* BaSi2 (P6/mmm), -0.5% uniaxial strain along [11-20]: revTPSS atomic volume 24.4 Å3/atom; vs experimental value: unstrained BaSi2 (P6/mmm): volume 26.87 Å³/atom (diffraction)